{"compound": "FrUTaO6", "space_group": "Pnma", "system": "temperature: 300, mass of: Fr, mass: 133.0", "method": "Boltzmann equation in r²SCAN, with Fr's mass set to 133", "share of the lattice thermal conductivity that is tunnelling between modes at 300 K by the Boltzmann equation in r2SCAN, with one element's mass changed [%]": 28, "share of the heat-carrying phonons' scattering that is by four-phonon collisions at 300 K by the Boltzmann equation in r2SCAN, with one element's mass changed [%]": 13, "free path beyond which half of the heat is carried at 300 K by the Boltzmann equation in r2SCAN, with one element's mass changed [nm]": 6.0}
{"compound": "ZrIrGe", "space_group": "Pnma", "method": "r²SCAN", "volume [Å³/atom]": 16.8}
{"compound": "FrPb2Ta3O10", "space_group": "Amm2", "method": "r²SCAN", "density-of-states mass of the electrons [mₑ]": 1.69, "electron mass in the lightest direction [mₑ]": 0.41, "electrons' distance to the next band at their edge [eV]": 0.00, "density-of-states mass of the holes [mₑ]": 1.85, "hole mass in the lightest direction [mₑ]": 0.56, "hole mass in the heaviest direction [mₑ]": 35.53}
{"compound": "4H-SnSe2", "space_group": "P63mc", "method": "a calculation of effective masses (r²SCAN on HSE06+D3's structure, without spin-orbit coupling)", "electron mass in the lightest direction [mₑ]": 0.27, "electron mass in the heaviest direction [mₑ]": 0.28, "density-of-states mass of the electrons [mₑ]": 0.62, "electrons' distance to the next band at their edge [eV]": 0.60, "electrons' least distance to the next band, among the states near their edge [eV]": 0.54, "distance from the electrons' edge to the other spin's [eV]": 0.00, "measured": "SnSe2 (trigonal, P-3m1): electron mass 2.9 m_e (density-of-states)"}
{"compound": "Ta2N3", "space_group": "P-4m2", "method": "derived from r²SCAN and from harmonic phonons (PBEsol)", "harmonic heat capacity per volume at 298 K by PBEsol [MJ/(m³·K)]": 2.85}
{"compound": "brucite (Mg(OH)2)", "method": "the Bethe-Salpeter equation (on r²SCAN's bands)", "binding energy of the lowest singlet exciton by the Bethe-Salpeter equation [eV]": 0.905, "height of the first bright exciton above the lowest singlet [meV]": 0.000, "separation of the lowest singlet from the first that isn't dark [meV]": 0.000, "total oscillator strength of the first bright exciton [per nm³]": 5.64, "best-polarised oscillator strength of the first bright exciton [per nm³]": 8.5, "height of the lowest singlet exciton above the lowest triplet [meV]": 193.4}
{"compound": "InSb2Se4Br", "space_group": "C2/m", "method": "HSE", "calculated least direct gap [eV]": 1.69, "measured": "band gap 1.35 eV (UV-vis diffuse reflectance)"}
{"compound": "TlCu2S2", "space_group": "I4/mmm", "method": "r²SCAN, from the Fermi surface", "mean plasma frequency [eV]": 2.91}